Calculated properties

DFT-r2SCAN predicts that Cr<sub>3</sub>K<sub>4</sub>O<sub>6</sub>Cl<sub>7</sub> [P-1, #2] has an energy of formation of -1.84 eV/atom.
DFT-HSE06 gives intermetallic K<sub>2</sub>NaScBi<sub>2</sub> [Ibam, #72] a calculated band gap of 1.37 eV.
HSEsol predicts that LiAlGeSe4 [I-4] has a calculated band gap of 2.71 eV.
DFT-PBE gives La<sub>2</sub>Y<sub>4</sub>O<sub>9</sub> (lanthanum yttrium oxide) [C2/m, #12] a density of 5.73 g/cm³ and a cohesive energy of 7.03 eV/atom.
a learned potential, harmonic, on a structure that the potential relaxed and DFT didn't gives Ca<sub>2</sub>La<sub>2</sub>Cu<sub>4</sub>O<sub>9</sub> (calcium lanthanum copper oxide) [C2/m, #12] a lowest optical phonon at Γ (negative if imaginary) by a learned potential of 69 cm⁻¹, a highest phonon at Γ without the LO shift by a learned potential of 616 cm⁻¹, a lowest phonon among the waves that double the cell (negative if imaginary) by a learned potential of 41 cm⁻¹, a most imaginary phonon (negative, or 0 if there is none) by a learned potential of 0 cm⁻¹, a top of the phonon spectrum by a learned potential of 627 cm⁻¹ and a mean phonon frequency by a learned potential of 298 cm⁻¹.
DFT-r2SCAN predicts that intermetallic ThNi<sub>2</sub> [I4<sub>1</sub>/amd, #141] has a volume of 18.1 Å³/atom. Experimentally, ThNi2 (P6/mmm) has a volume of 17.47 Å³/atom (diffraction).
DFT-r2SCAN predicts that Ni<sub>4</sub>Al<sub>3</sub>Si<sub>2</sub> (nickel aluminum silicide) [R-3m, #166] has a density of 5.59 g/cm³, a cohesive energy of 4.86 eV/atom and a states at Fermi level of 0.289 per eV per atom.
r2SCAN+rVV10 gives Na<sub>3</sub>AuO (sodium gold oxide) [Pm-3m, #221] a net moment of 0.00 μB/atom.
DFT-r2SCAN predicts that Y3CoRuSi3 [Cmc21] has an energy of formation of -0.81 eV/atom.
DFT-r2SCAN predicts that KMn4AsSe3 [Amm2] has a net moment of 0.00 μB/atom.
DFT-r2SCAN gives intermetallic LaCu<sub>2</sub>Sn<sub>2</sub> [P4/nmm, #129] a shear modulus of 26.6 GPa and a Young's modulus of 72 GPa.
r2SCAN+rVV10 gives K<sub>3</sub>AlTe<sub>3</sub> (potassium aluminum telluride) [P2<sub>1</sub>/c, #14] a density of 3.39 g/cm³, an energy above competing phases of -51 meV/atom and a cohesive energy of 3.12 eV/atom.